First-principles data

tetragonal SrMg$_{2}$Ir$_{4}$Si$_{4}$ (space group I-42m, No. 121), under 7.5 GPa pressure | MS0 | average volume per atom 17 Å^3/atom
trigonal TiPt$_{2}$S$_{2}$Se$_{4}$ (space group P-3m1, No. 164) | vdW-DF-cx | average volume per atom 21 Å^3/atom
tetragonal Co$_{2}$PtNi (space group P4/mmm, No. 123) | SOGGA11 | M$_{orb}$ for the most magnetic atomic species 0.105 μB
tetragonal YbScRh$_{2}$Te$_{2}$ (space group P-4m2, No. 115), +1% equibiaxial strain in (001), other strain components zero | DFT-PBEsol (remark: 4f levels left out) | calculated E$_{g}$ 0.0 eV
orthorhombic Ti$_{3}$Pt (space group Cmcm, No. 63), fixed Hf$_{3}$Pt cell | PET-OMat-S (machine-learned potential) | Hill-averaged shear modulus G$_{H}$ 24.08 GPa | VRH Young's modulus 62.36 GPa | Hill-averaged Poisson ratio 0.295 | longitudinal acoustic velocity (polycrystalline average) 3.492 km s⁻¹ | transverse acoustic velocity v$_{T}$ in polycrystalline form 1.883 km s⁻¹ | elastic Debye temperature θ$_{D}$ 227.9 K
YAgCuIn (space group F-43m) | DFT-r2SCAN | heat of formation -0.4 eV per atom
tetragonal CoPt$_{2}$ (space group I4$_{1}$/amd, No. 141), spin-restricted | DFT-PBEsol | near-Fermi-level density of states (DOS, window half-width ≈ 0.4 eV) 1.971 states/eV per atom
tetragonal Ag$_{2}$CoSiTe$_{4}$ (space group I-42m, No. 121) | r²SCAN-L | total magnetic moment per atom 0.4 Bohr magnetons per atom
Re3Si (space group Fm-3m) | DFT (LDA) | lowest zone-center optical phonon frequency (negative if imaginary) 137.4 cm^-1
monoclinic HfSn$_{2}$TiS$_{8}$ (space group C2/m, No. 12), (001) biaxial strain, ε = +3.6% | WC | average volume per atom 23 Å^3/atom
SrCdYTaO6 (space group F-43m), on the lattice of SrMgYTaO6 | SCAN | hole eff. mass (directional harmonic avg.) 0.557 mₑ
tetragonal CdHgZn$_{2}$S$_{4}$ (space group I-42m, No. 121), -1% uniaxial strain parallel to [001] | PET-MAD-S 1.6 (machine-learned potential) | average volume per atom 22 Å^3/atom
Rb2CaSe2O8 (space group R-3m) | SevenNet-l3i5 (machine-learned potential) | elastic stiffness constant C$_{44}$ 15.78 GPa | Hill-averaged Poisson ratio 0.299 | longitudinal acoustic velocity (polycrystalline average) 3.894 km s⁻¹ | transverse acoustic velocity v$_{T}$ in polycrystalline form 2.085 km s⁻¹ | elastic Debye temperature θ$_{D}$ 272.3 K
monoclinic FeCo$_{3}$Pd$_{3}$ (space group Cm, No. 8) | DFT-PBEsol | average volume per atom 13 Å^3/atom
rhombohedral Sr$_{3}$Sc$_{4}$O$_{9}$ (space group R3, No. 146) | DFT-PBEsol | cell length a 5.649 Å | c lattice constant 23.55 Å | mass per unit volume 4.490 g/cc | avg. NN distance r$_{NN}$ 2.141 Å
orthorhombic USSe (space group Pnma, No. 62), +0.5% uniaxial strain parallel to [100] | DFT-HSE06 | largest atomic spin magnetic moment 1.913 μB
InGa4AlAs6 (space group Pmm2) | PET-MAD-S 1.6 (machine-learned potential) | lowest zone-center optical phonon frequency (negative if imaginary) 47.44 cm^-1
tetragonal ZrMn$_{2}$Ga$_{3}$ (space group P4/mmm, No. 123) | MACE-MPA-0 (machine-learned potential) (remark: doubtful: it relaxed to a cell whose proportions differ from the given one's by over 8%) | Hill-averaged shear modulus G$_{H}$ 28.17 GPa | VRH Young's modulus 76.48 GPa | max. Γ phonon freq. (computed cell) 213.2 cm^-1 | Hill-averaged Poisson ratio 0.357 | longitudinal acoustic velocity (polycrystalline average) 4.170 km s⁻¹ | transverse acoustic velocity v$_{T}$ in polycrystalline form 1.963 km s⁻¹
tetragonal Ag$_{7}$Cu (space group P4/mmm, No. 123), (110) biaxial strain, ε = +1% | GFN1-xTB (tight binding) | average volume per atom 18 Å^3/atom
orthorhombic BiTaO$_{4}$ (space group Cmcm, No. 63) | DFT-HSE06 | threshold energy for strong absorption (10 per micrometer) 5.056 eV | reflectance (589 nm) 12.11 % | refractive index n (λ = 589 nm) 2.067 | extinction coefficient at 589 nm 0.000 | refractive index n (λ = 193 nm) 2.577 | extinction coefficient at 193 nm 0.831
hexagonal Ti$_{3}$ZnN$_{2}$ (space group P6$_{3}$/mmc, No. 194) | optB88-vdW | near-Fermi-level density of states (DOS, window half-width ≈ 0.4 eV) 0.534 states/eV per atom
monoclinic Pt$_{2}$VS$_{6}$ (space group C2/m, No. 12), fixed Pt$_{2}$TaS$_{6}$ cell | r²SCAN+rVV10 | near-Fermi-level density of states (DOS, window half-width ≈ 0.2 eV) 0.468 states/eV per atom | degree of spin polarisation around E$_{F}$ 85.90 % | largest atomic spin magnetic moment 1.288 μB
tetragonal GeO$_{2}$ (space group I4$_{1}$/amd, No. 141) | DFT (LDA) | average volume per atom 11 Å^3/atom [observed: GeO2 (P42/mnm): volume = 9.26 Å³/atom (diffraction)]
monoclinic ordered In$_{0.4}$Ga$_{0.6}$Sb (space group Cm, No. 8) | vdW-DF2 | average volume per atom 36 Å^3/atom
tetragonal ordered Ag$_{2}$Te$_{0.5}$Se$_{2.5}$ (space group I4/m, No. 87) | DFT-HSE06 | calculated E$_{g}$ 0.0 eV
tetragonal V$_{4}$MoIr$_{5}$ (space group P4/mmm, No. 123) | DFT-PBEsol | average volume per atom 14 Å^3/atom
orthorhombic Sr$_{2}$Si$_{3}$ (space group Cmcm, No. 63) | DFT-PBEsol | near-Fermi-level density of states (DOS, window half-width ≈ 0.2 eV) 0.505 states/eV per atom
tetragonal Ti$_{4}$RuFe$_{3}$ (space group I4/mmm, No. 139), (001) biaxial strain, ε = -1.5% | DFT-r2SCAN | cell length a 4.146 Å | c lattice constant 24.02 Å | mass per unit volume 7.402 g/cc | avg. NN distance r$_{NN}$ 2.550 Å | shortest bond length from Fe to its first coordination sphere 2.539 Å | longest Fe bond length in the first coordination shell 2.576 Å
tetragonal Zr$_{2}$FeIr$_{2}$CoAl$_{2}$ (space group P-4m2, No. 115) | DFT-HSE06 | total magnetic moment per atom 0.1 Bohr magnetons per atom
monoclinic C$_{6}$Cl$_{2}$N$_{2}$S$_{4}$ (space group P2$_{1}$/c, No. 14), under 6 GPa pressure | r²SCAN+D3(BJ) | calculated minimum direct band gap 0.718 eV
rhombohedral MnPd$_{2}$Al$_{4}$ (space group R-3m, No. 166) | DFT-PBEsol | total magnetic moment per atom 0.3 Bohr magnetons per atom
trigonal ReMo$_{3}$S$_{7}$Se (space group P3m1, No. 156) | DFT-r2SCAN | total magnetic moment per atom 0.1 Bohr magnetons per atom